DFT results

When Ag2ZnSnSe3S [Cm] is calculated with HSE, the calculated lowest direct bandgap is 0.78 eV and the calculated energy gap including spin-orbit interaction is 0.75 eV. We ran HSE on Ag2CdGeSe2Te2 [C2, #5] and found that its calculated lowest direct bandgap is 0.80 eV and its calculated energy gap including spin-orbit interaction is 0.63 eV. We ran HSE on As3Cd3La [Cmcm, #63] and found that its calculated lowest direct bandgap is 0.98 eV. We ran HSE on HgCd5O6 [C2/m] and found that its calculated lowest direct bandgap is 0.33 eV. When Ag3CdF6 [P21/c, #14] is calculated with HSE, the calculated lowest direct bandgap is 1.51 eV. We ran HSE on BiO4Sc [Cmmm, #65] and found that its calculated lowest direct bandgap is 1.77 eV. We ran HSE on SrSc2O4 [Pnma] and found that its calculated lowest direct bandgap is 5.15 eV and its calculated energy gap including spin-orbit interaction is 5.15 eV. We ran HSE on O6SSb2 [C2/c, #15] and found that its calculated lowest direct bandgap is 4.52 eV, its calculated energy gap including spin-orbit interaction is 4.37 eV, its density ρ is 4.49 g/cm3 and its E_hull (compound itself excluded from the hull) is 63 meV atom⁻¹. In experiments on O6SSb2 (phase not stated), the density is 4.9 g/cm³. We ran HSE on CsIO6Sn [P312, #149] and found that its calculated lowest direct bandgap is 4.42 eV and its calculated energy gap including spin-orbit interaction is 4.28 eV. We ran HSE on BaO5Ti2 [Pnma, #62] and found that its calculated lowest direct bandgap is 4.87 eV, its density ρ is 4.71 g/cm3 and its E_hull (compound itself excluded from the hull) is -14 meV atom⁻¹. As measured, BaO5Ti2 (monoclinic, C2) has a density of 5.2 g/cm³ (single crystal). When BiO4Ta [P-1, #2] is calculated with r²SCAN, the calculated lowest direct bandgap is 3.39 eV. Experimentally, it has a band gap of 2.77 eV (powder, UV-visible diffuse reflectance). We ran HSE on tetragonal Ge2O7Y2 and found that its calculated lowest direct bandgap is 5.83 eV.